- scheelite CaWO₄: DFT-PBE bulk modulus 72 GPa [experimental value: bulk modulus = 74 GPa (scheelite, powder, ADXRD in diamond-anvil cell)]
- zinc-blende InP: MS2 bulk modulus 68 GPa [experimental value: bulk modulus = 71 GPa (from measured elastic constants)]
- cubic Hf₃N₄: HSE06+D3 bulk modulus 267 GPa [experimental value: bulk modulus = 227 GPa (powder, compression measurements)]
- fcc Ca: revTPSS bulk modulus 17 GPa [experimental value: bulk modulus = 17.6 GPa]
- rock-salt TiC [Fm-3m]: r2SCAN, Reuss's bound at 300 K bulk modulus 254 GPa [experimental value: bulk modulus = 241 GPa (single crystal, 298 K)]
- nickel silicide (Ni₃Si) [Pm-3m, cubic]: AM05 bulk modulus 245 GPa
- rock-salt SnTe: OFR2 bulk modulus 49 GPa [experimental value: bulk modulus = 45.7 GPa (cubic, single crystal, 80 K, from single-crystal elastic constants)]
- AlB2-type TaB₂ [P6/mmm, hexagonal]: rVV10 bulk modulus 301 GPa [experimental value: bulk modulus = 336.3 GPa (AlB2-type hexagonal, powder, equation of state from high-pressure X-ray diffraction)]
- barringerite (Fe₂P): PBEsol, Reuss's bound at 300 K, on the crystal relaxed again in that bulk modulus 205 GPa [experimental value: bulk modulus = 165 GPa (powder)]
- alpha-Sn [Fd-3m]: r2SCANh bulk modulus 45 GPa [experimental value: bulk modulus = 42.5 GPa (semiconducting form)]
- AlB2-type ScB2 [P6/mmm]: B3LYP bulk modulus 193 GPa [experimental value: bulk modulus = 196 GPa (powder, high-pressure X-ray diffraction)]
- Ca(OH)2 [P-3m1]: r2SCAN+D3, Reuss's bound, as under hydrostatic pressure bulk modulus 39 GPa [experimental value: bulk modulus = 37.8 GPa (powder, static compression)]
- ZrW2O8 [P213]: BEEF-vdW bulk modulus 84 GPa [experimental value: bulk modulus = 75.5 GPa (alpha, cubic, single crystal, 300 K, pulse-echo ultrasound)]
- skutterudite IrAs₃: PET-OMat, Reuss's bound at 300 K, on a structure that the potential relaxed and DFT didn't bulk modulus 117 GPa [experimental value: bulk modulus = 150 GPa (skutterudite)]
- γ-CuBr [F-43m]: vdW-DF2 bulk modulus 35 GPa [experimental value: bulk modulus = 36.6 GPa (powder, high-pressure neutron diffraction)]
- terbium vanadium oxide (TbVO₄) [I4₁/amd, tetragonal]: BEEF-vdW bulk modulus 119 GPa [experimental value: bulk modulus = 122 GPa (zircon, powder, 300 K, high-pressure synchrotron XRD)]
- cerium rhodium arsenide (CeRhAs) [Pnma, orthorhombic]: optB88-vdW bulk modulus 106 GPa [experimental value: bulk modulus = 70 GPa (250 K, synchrotron powder XRD in a diamond anvil cell to 2.5 GPa)]
- CoPdO₂ delafossite: DFT-HSE06 bulk modulus 233 GPa [experimental value: bulk modulus = 224 GPa (delafossite, 3rd-order Birch-Murnaghan fit, high-pressure XRD)]
- iron phosphide (Fe₃P) [I-4, tetragonal]: revPBE bulk modulus 169 GPa [experimental value: bulk modulus = 159 GPa (tetragonal schreibersite, powder, 300 K, synchrotron X-ray diffraction in diamond anvil cell)]
- skutterudite CoAs₃: AM05 bulk modulus 129 GPa [experimental value: bulk modulus = 101 GPa (skutterudite)]
- orthorhombic perovskite LaGaO₃: rev-vdW-DF2 bulk modulus 159 GPa [experimental value: bulk modulus = 165 GPa (second-order Birch-Murnaghan fit to published V-P data)]
- beta-brass (CuZn): revTPSS bulk modulus 145 GPa [experimental value: bulk modulus = 116.2 GPa (from measured elastic constants)]
- orthorhombic BeSiN₂: DFT-r2SCAN bulk modulus 235 GPa
- PbFeO(BO3) [Pnma]: PBE0, Reuss's bound, as under hydrostatic pressure bulk modulus 55 GPa